Q: What does GGA-PBEsol give for In4S3Se3 in C2?
A: The volume is 24 A^3/atom.

Task: estimate the r2SCAN meta-GGA result for Hg4 Mg6 S1 Se1 Te8 in Pm.
Answer: volume 33 A^3/atom

Q: What does GGA-PBEsol give for KBa2SbO in C2/m?
A: The volume is 30 A^3/atom.

Task: estimate the PET-OMAD-S (machine-learned potential) result for Ag3 Cu1 in P-6m2.
Answer: volume 15 A^3/atom

Q: What does EAM (force field) give for FeCo4Pd5PtCu in Pm?
A: The volume is 13 A^3/atom.

Task: estimate the r2SCAN50 result for Li1 Na5 O6 in R32.
Answer: volume 12 A^3/atom

Task: estimate the PET-OMat-S (machine-learned potential) result for F6 Ga1 V1 in P-1.
Answer: volume 13 A^3/atom

Q: What does PET-MAD-S 1.6 (machine-learned potential) give for HgCd3S2Se2 in Cm?
A: The volume is 27 A^3/atom.

Task: estimate the PET-OMat-S (machine-learned potential) result for SrNiAgGe in P4/nmm.
Answer: volume 22 A^3/atom

Q: What does GGA-PBEsol give for Co3 Mo3 Nb1 in P-6m2?
A: The volume is 13 A^3/atom.

Task: estimate the PET-MAD-S 1.6 (machine-learned potential) result for SrTe2 in I4/mcm.
Answer: volume 35 A^3/atom

Q: What does PET-OMat-S (machine-learned potential) give for Ta2CrFe in Pm-3m?
A: The volume is 15 A^3/atom.

Q: What does GGA-PBEsol give for Ag1 In1 Mg1 Se3 in Cm?
A: The volume is 27 A^3/atom.

Q: What does r2SCAN+D3(BJ)-ATM give for Ru1 V5 W4 in P4/mmm?
A: The volume is 14 A^3/atom.

Q: What does PET-MAD-S 1.6 (machine-learned potential) give for Au1 C2 Cs1 in P4/mmm?
A: The volume is 30 A^3/atom.

Task: estimate the GGA-PBEsol result for Ca3 In1 O1 in Pm-3m.
Answer: volume 22 A^3/atom

Q: What does GGA-PBEsol give for Be2 S1 Te3 Zn2 in Cm?
A: The volume is 23 A^3/atom.

Task: estimate the HSE03 result for Ge1 Si5 Ta1 Ti2 in P1.
Answer: volume 14 A^3/atom

Q: What does GGA-PBEsol give for Co1 Fe5 Mn2 in P-6m2?
A: The volume is 10 A^3/atom.

Task: estimate the PET-OMat-S (machine-learned potential) result for As8 Ge3 Hg2 Mg2 Pb1 in C2.
Answer: volume 27 A^3/atom

Q: What does SG4 give for Ge4 Ni4 Zr3 in Immm?
A: The volume is 15 A^3/atom.

Task: estimate the PET-MAD-S 1.6 (machine-learned potential) result for Ca1 Mg5 Se6 in P31m.
Answer: volume 28 A^3/atom

Q: What does PET-OMat-S (machine-learned potential) give for AgSn2As3 in Cc?
A: The volume is 29 A^3/atom.

Task: estimate the PET-MAD-S 1.6 (machine-learned potential) result for Na2Cd2AsP in P-4m2.
Answer: volume 22 A^3/atom

Q: What does MACE-MPA-0 (machine-learned potential) give for Pd3 S2 in R32?
A: The volume is 17 A^3/atom.

Task: estimate the r2SCAN+rVV10 result for Al1 O8 Sc1 Ta2 in Cmmm.
Answer: volume 11 A^3/atom

Q: What does r2SCAN+SOC give for Sr2PtSn6 in P-3m1?
A: The volume is 27 A^3/atom.

Q: What does r2SCAN meta-GGA give for Ba1 In1 in Cmcm?
A: The volume is 36 A^3/atom.

Q: What does r2SCAN meta-GGA give for Mn in P63/mmc?
A: The volume is 10 A^3/atom.
Experiment gives Mn (I-43m) a volume of 12.20 Å³/atom (diffraction).

Task: estimate the HSE06 hybrid DFT result for Li2SrPH in Cmcm.
Answer: volume 16 A^3/atom

Task: estimate the HSE12s result for Al2 Co3 Ni1 in P4/mmm (remark: doubtful: the cell isn't fully relaxed).
Answer: volume 13 A^3/atom

Task: estimate the MACE-MPA-0 (machine-learned potential) result for In1 Mn1 Ti2 in P4/mmm (remark: doubtful: it relaxed to a cell whose proportions differ from the given one's by over 8%).
Answer: volume 16 A^3/atom